{"compound": "ScNbO4", "space_group": "P21", "system": "on the lattice of YNbO4", "method": "HSE06 hybrid DFT", "computed smallest direct gap [eV]": 4.312, "lab value": "unstrained ScNbO4 (monoclinic wolframite-type, P2/c): band gap 4.8 eV (powder, UV-vis diffuse reflectance)"}
{"compound": "Fe₆PtAu", "space_group": "P4/mmm, No. 123", "method": "r2SCAN meta-GGA", "density of electronic states g(E) within roughly 0.2 eV on either side of the Fermi level [states/eV per atom]": 0.954, "spin polarization near the Fermi level [%]": -72.76, "maximum spin magnetic moment on a single atom [μ_B]": 2.979}
{"compound": "Pt₃Ni₃Ge₂Si", "space_group": "Pm, No. 6", "system": "-1.5% (001) biaxial strain", "method": "DFT (PBEsol)", "density of electronic states g(E) within roughly 0.2 eV on either side of the Fermi level [states/eV per atom]": 0.256, "strain energy Es [meV per atom]": 4.215, "mean in-plane stress σ∥ (positive = tensile) [GPa]": -3.318}
{"compound": "AgInI₂", "space_group": "I4/mcm, No. 140", "system": "+2% (110) biaxial strain", "method": "r2SCAN meta-GGA", "unit cell dimension a [Å]": 8.428, "unit-cell edge length c [Å]": 7.825, "ρ_calc [g/cm^3]": 5.698, "average nearest-neighbor distance [Å]": 3.074, "minimum distance from In to its nearest neighbors [Å]": 3.628, "longest In bond length in the first coordination shell [Å]": 4.214}
{"compound": "V₆SnGe", "space_group": "P6̄m2, No. 187", "method": "DFT (PBE)", "density of electronic states g(E) within roughly 0.2 eV on either side of the Fermi level [states/eV per atom]": 1.228}
{"compound": "Sr₃Si₂P₄", "space_group": "C2/c, No. 15", "method": "DFT (PBEsol)", "bulk elastic modulus [GPa]": 52}
{"compound": "GaAlPAs", "space_group": "Pmm2", "system": "-1.6% uniaxial strain along [010]", "method": "DFT (PBEsol)", "electron effective mass [m_0]": 0.32}
{"compound": "chromium(III) nitride", "space_group": "P6̄m2, No. 187", "system": "+1.2% (112̄0) biaxial strain", "method": "PET-OMAD-S (machine-learned potential)", "strain energy Es [meV per atom]": 5.279, "mean in-plane stress σ∥ (positive = tensile) [GPa]": 8.476}
{"compound": "Y₂ScGaN₄", "space_group": "P4mm, No. 99", "system": "constrained to the Y₂ScInN₄ lattice", "method": "DFT (PBEsol)", "hole effective mass mh* harmonically averaged over directions [m_0]": 0.346}
{"compound": "1T-hafnium(IV) selenide", "system": "-4.5% (0001) biaxial strain", "method": "optB86b-vdW", "remark": "without LO-TO splitting", "ω_max(Γ) [1/cm]": 233}
{"compound": "Al6PAs5", "space_group": "Cm", "method": "DFT (PBEsol)", "remark": "doubtful", "electron effective mass [m_0]": 0.31}
{"compound": "SbVSe₄", "space_group": "P6₃/mmc, No. 194", "method": "optB86b-vdW", "density of electronic states g(E) within roughly 0.4 eV on either side of the Fermi level [states/eV per atom]": 0.657, "spin polarization near the Fermi level [%]": 38.52, "maximum spin magnetic moment on a single atom [μ_B]": 1.140}
{"compound": "Mg₂AlVO₆", "space_group": "Cc, No. 9", "method": "r2SCAN+rVV10", "remark": "doubtful: it includes the strain energy of another functional's geometry", "enthalpy of formation [eV atom⁻¹]": -2.96}
{"compound": "Gd₂RuAg₃", "space_group": "P6₃/mmc, No. 194", "method": "PBE+U", "net spin moment [μ_B/atom]": 2.44}
{"compound": "Ga₃P₂Sb", "space_group": "P3m1, No. 156", "system": "constrained to the Ga₃As₂Sb lattice", "method": "DFT (PBEsol)", "bulk elastic modulus [GPa]": 47}
{"compound": "GaBNP", "space_group": "P6̄m2, No. 187", "method": "PBE+D3(BJ)", "mean atomic volume [Å3/atom]": 14.9}
{"compound": "ZrWC", "space_group": "P3m1, No. 156", "system": "-0.75% (112̄0) biaxial strain", "method": "r2SCAN meta-GGA", "lattice strain Δd/d0 of the (112̄0) planes [%]": 0.558}
{"compound": "aluminium monosulfide", "space_group": "P6₃mc, No. 186", "system": "constrained to the GaS lattice", "method": "DFT-LDA", "hole effective mass mh* harmonically averaged over directions [m_0]": 0.524}
{"compound": "high quartz (silicon(IV) oxide)", "method": "HSE06@PBE", "computed band gap Eg [eV]": 7.38, "lab value": "SiO2 (phase not stated): band gap 9.0 eV (300 K)"}
{"compound": "WMo₂S₆", "space_group": "Cm, No. 8", "system": "-0.75% uniaxial deformation along [010]", "method": "optB88-vdW", "mean atomic volume [Å3/atom]": 18.4}
{"compound": "InGaAl₂N₄", "space_group": "P3m1, No. 156", "method": "HSE06 hybrid DFT", "computed band gap Eg [eV]": 2.31}
{"compound": "In2Al3NP4", "space_group": "Cm", "method": "DFT (PBEsol)", "electron effective mass [m_0]": 0.16}
{"compound": "rutile SnO2", "space_group": "P42/mnm", "system": "+2% biaxial strain in the (001) plane", "method": "DFT (PBEsol)", "remark": "without LO-TO splitting", "ω_max(Γ) [1/cm]": 701, "lab value": "unstrained SnO2 (rutile, P42/mnm): highest zone-centre phonon 776 cm⁻¹ (single crystal, B2g, Raman)"}
{"compound": "InB₂Sb₃", "space_group": "P3m1, No. 156", "system": "under 1.5 GPa pressure", "method": "TPSS", "remark": "doubtful", "density of electronic states g(E) within roughly 0.2 eV on either side of the Fermi level [states/eV per atom]": 0.342}